Within PET-MAD-S 1.6 (machine-learned potential), CsScS2 (P63/mmc, hexagonal) (remark: without LO-TO splitting) is found to have a top zone-centre optical mode of 363 1/cm.
Within HSE06, CsLiZrF6 (P312, trigonal) is found to have a computed min. direct gap of 9.191 eV.
K2PdH6 (Fm-3m, cubic) was studied in r2SCAN+SOC (remark: doubtful: it includes the strain energy of another functional's geometry), where its ΔHf equals -0.30 eV/atom.
Within optPBE-vdW, HfTi3Ga2N2 (P3m1, trigonal) (with the lattice vectors of HfV3Ga2N2) is found to have an electronic DOS in a window of about ±0.2 eV centered on the Fermi energy of 0.346 states/eV per atom.
Within HSE06+D3, Ga2TeS (P63mc) (+1.6% biaxial strain in the (0001) plane) is found to have a cell volume per atom of 27.4 Å³ per atom.
CaSc2PdPt (Cmcm, orthorhombic) was studied in r2SCAN+rVV10, where its cell volume per atom equals 22.3 Å³ per atom.
CdSO4 (Cmcm, orthorhombic) was studied in MN15, where its computed Eg equals 7.43 eV.
TaTiWSi6 (Fmm2, orthorhombic) was studied in HSE06, where its computed Eg equals 0.00 eV.
Within vdW-DF3-opt2, MgCdPd3Si (R3m, rhombohedral) (-1.6% [1-100] uniaxial strain) is found to have a computed Eg of 0.00 eV.
L12 AuPd3 was studied in PET-OMat-S (machine-learned potential), where its lowest ω_opt(Γ) (< 0 if imaginary) equals 117.2 1/cm.
Within r2SCAN+rVV10, Mg3NiPd2 (P4/mmm, tetragonal) is found to have a cell volume per atom of 14.9 Å³ per atom.
Within PET-OMAD-S (machine-learned potential), Pd4Zn2InSn (P4/mmm, tetragonal) is found to have a bulk modulus K of 139 GPa.
Ca2Rh (Fm-3m) was studied in r2SCAN, where its C44 equals 7.68 GPa, its polycrystalline Poisson's ratio ν (Hill average) equals 0.335, its speed of sound (longitudinal, polycrystalline) equals 4.150 km s⁻¹, its S-wave velocity of the polycrystalline material equals 2.068 km s⁻¹ and its θD from elastic constants equals 229.6 K.
TaNbAl (I4mm, tetragonal) was studied in r2SCAN, where its ρλ perpendicular to the c-axis equals 10.97 10⁻¹⁶ Ω m² and its ρ0λ along c equals 11.16 10⁻¹⁶ Ω m².
Within HSE06, wolframite-type InVO4 (under 3 GPa pressure) is found to have a computed Eg of 3.07 eV.
TiZnGe (P-6m2, hexagonal) was studied in MS2, where its electronic DOS in a window of about ±0.2 eV centered on the Fermi energy equals 0.698 states/eV per atom and its average electron speed at the Fermi level equals 3.050 10⁵ m/s.
Hf2NbC3 (P-3m1, trigonal) (-0.8% [0001] uniaxial strain) was studied in MACE-MPA-0 (machine-learned potential) (remark: without LO-TO splitting), where its top zone-centre optical mode equals 644 1/cm.
Within LC-ωPBE, Be3N2 (P63/mmc, hexagonal) is found to have a computed min. direct gap of 11.48 eV. Measurements on Be3N2 (Ia-3) find a band gap of 3.8 eV (film, ellipsometry).
In2Ga4AlN7 (Imm2, orthorhombic) was studied in GFN1-xTB (tight binding), where its lowest ω_opt(Γ) (< 0 if imaginary) equals 52.12 1/cm.
Within SOGGA, Nb2H (C222, orthorhombic) is found to have a lowest ω_opt(Γ) (< 0 if imaginary) of 159.9 1/cm.
AgTlGeF6 (P312, trigonal) was studied in PBEsol, where its bulk modulus K equals 26 GPa.
Ti2GeN (R-3m, rhombohedral) was studied in LDA (remark: without LO-TO splitting), where its top zone-centre optical mode equals 635 1/cm.
Within PBEsol, CaRh3GaGe (P-6m2, hexagonal) (remark: doubtful) is found to have an electronic DOS in a window of about ±0.2 eV centered on the Fermi energy of 0.575 states/eV per atom.
Within HSE06, ScTiP2 (R-3m, rhombohedral) is found to have a computed Eg of 0.00 eV.